First-principles data

Al$_{3}$B$_{3}$P$_{4}$As$_{2}$ (No. 156) was studied in HSE06 hybrid DFT, where its theoretical maximum gap around the Fermi energy equals 0.991 eV and its theoretical energy of the lowest unoccupied state relative to the highest occupied state equals 0.991 eV. Within rVV10, CuSiO$_{3}$ (No. 51) (remark: not the ground state; doubtful) is found to have a theoretical maximum gap around the Fermi energy of 1.247 eV. Experiment gives CuSiO3 (dehydrated dioptase, R-3) a band gap of 3.52 eV (powder, 300 K, UV-VIS reflectance). Within r²SCAN0+SOC, Cu2HgSnTe4 (I-42m) is found to have a theoretical maximum gap around the Fermi energy of 1.030 eV and a theoretical energy of the lowest unoccupied state relative to the highest occupied state of 1.030 eV. The point defect Al$_{\mathrm{i}}^{×}$ in Al$_{4}$Sb$_{3}$P (No. 215) (32-atom simulation cell) was studied in HSE06 hybrid DFT, where its theoretical maximum gap around the Fermi energy equals 0.994 eV and its theoretical energy of the lowest unoccupied state relative to the highest occupied state equals 0.000 eV. The point defect Ar$_{\mathrm{i}}^{×}$ in CaWO$_{4}$ (No. 13) (24-atom simulation cell) was studied in HSE06 hybrid DFT, where its theoretical maximum gap around the Fermi energy equals 4.534 eV and its theoretical energy of the lowest unoccupied state relative to the highest occupied state equals 4.534 eV. Within rev-vdW-DF2, the point defect Hf$_{\mathrm{Pb}}$ in orthorhombic PbO (1 in every 16 substituted) is found to have a theoretical maximum gap around the Fermi energy of 1.395 eV and a theoretical energy of the lowest unoccupied state relative to the highest occupied state of 0.382 eV. Measurements on undoped PbO (massicot, Pbcm) find a band gap of 2.8 eV. Within r²SCAN+rVV10, the point defect Cl$_{\mathrm{Te}}$ (site 2 of 2) in Cd$_{3}$Zn$_{3}$S$_{4}$Te$_{2}$ (No. 156) (1 in every 8 substituted) is found to have a theoretical maximum gap around the Fermi energy of 0.644 eV and a theoretical energy of the lowest unoccupied state relative to the highest occupied state of 0.000 eV. Within HSE06 hybrid DFT, In$_{6}$AlSb$_{7}$ (No. 44) is found to have a theoretical maximum gap around the Fermi energy of 0.512 eV and a theoretical energy of the lowest unoccupied state relative to the highest occupied state of 0.512 eV.